DFT results

Calculations on Ga2 In1 La1 Pd1 in I-4m2 with r2SCAN+SOC yield a volume of 21 Å3/atom.

With HISS, we obtain for Au2 Cl1 Cs2 H1 Rb2 in P2/m a volume of 41 Å3/atom.

Calculations on B2Al2P3Sb in R3m with GGA-PBEsol yield a volume of 17 Å3/atom.

With LDA, we obtain for infinite-layer SrCuO2 in P4/mmm a volume of 12 Å3/atom.

Calculations on MnIrCoPb in F-43m (at 12 GPa) with GGA-PBEsol yield a volume of 14 Å3/atom.

With GGA-PBEsol, we obtain for Mo1 Ni1 Ti4 in P4/mmm a volume of 15 Å3/atom.

Calculations on As2 Br1 I1 Zn4 in I-4 with GGA-PBEsol yield a volume of 25 Å3/atom.

With GGA-PBEsol, we obtain for Al1 Y3 Zn2 in P4/mmm a volume of 22 Å3/atom.

Calculations on In1 Pd3 Sr2 in R-3m with HSE yield a volume of 22 Å3/atom.

With r2SCAN+D3(BJ)-ATM+SOC, we obtain for In2TeS4 in C2/m a volume of 26 Å3/atom.

With SevenNet-l3i5 (machine-learned potential), we obtain for SiGe in Pmma a volume of 22 Å3/atom.

Calculations on CGe9Si2 in P3m1 with PET-MAD-S 1.6 (machine-learned potential) yield a volume of 21 Å3/atom.

With r²SCAN, we obtain for NaAlH4 in Cmcm a volume of 13 Å3/atom. In the lab, NaAlH4 (I41/a) shows a volume of 11.92 Å³/atom (diffraction).

With r²SCAN, we obtain for TiRu3 in Pm-3m a volume of 14 Å3/atom.

With optB88-vdW, we obtain for anatase hafnium oxide (at 12 GPa) a volume of 13 Å3/atom. In experiments on HfO2 (P21/c) at ambient pressure, the volume is 11.53 Å³/atom (diffraction).

Calculations on Co1 Cu1 Pt8 in Cmmm with EAM (force field) yield a volume of 14 Å3/atom.

Calculations on Ag1 Cu1 Ti4 in P4/mmm with BEEF-vdW yield a volume of 17 Å3/atom.

With r²SCAN, we obtain for Ge2 S1 Se3 Sn2 in R3m a volume of 25 Å3/atom.

Calculations on Al1 F6 K1 Tl2 in Fm-3m with SevenNet-l3i5 (machine-learned potential) yield a volume of 17 Å3/atom.

Calculations on Mo1 Pd1 Ti1 Zr1 in F-43m with LDA yield a volume of 16 Å3/atom.

Calculations on Al2 Ge2 O8 Sr1 in P-3 with r²SCAN yield a volume of 15 Å3/atom.

Calculations on As1 Cs2 F6 Na1 in Fm-3m with GGA-PBEsol yield a volume of 17 Å3/atom.

Calculations on In1 N4 Sc1 Y2 in Pmmm (at 2.5 GPa) with GGA-PBEsol yield a volume of 13 Å3/atom.

With rMS-RPBEl, we obtain for Cs2MgSiTe4 in I-42m a volume of 43 Å3/atom.

With GGA-PBEsol, we obtain for lithium hydrogen selenide in Cc (uniaxially strained by +1.6% along [001]) a volume of 18 Å3/atom.

With revTPSS, we obtain for Al2 Ir3 Ta1 in P4/mmm a volume of 14 Å3/atom.

With TPSSh, we obtain for zinc-blende HgSe in F-43m (+2% biaxial strain in the (110) plane) a volume of 31 Å3/atom. As measured, unstrained HgSe (F-43m) has a volume of 28.07 Å³/atom (diffraction).

Calculations on Cs1 K1 Rb2 S2 in P-4m2 (uniaxially strained by +2.4% along [100]) with PET-OMat-S+D3(BJ) (machine-learned potential) yield a volume of 39 Å3/atom.

Calculations on Ag2 H6 Li1 Rh1 in Fm-3m with r2SCAN+D3(BJ)-ATM yield a volume of 9 Å3/atom.

With GGA-PBEsol, we obtain for Sc4Fe3Ru in Im-3m a volume of 15 Å3/atom.

Calculations on TiAu5 in Cmmm (at 5 GPa) with CHGNet 0.3.0 (machine-learned potential) yield a volume of 17 Å3/atom.

With r²SCAN, we obtain for Cs2TaOBr3Cl2 in Fmm2 a volume of 33 Å3/atom.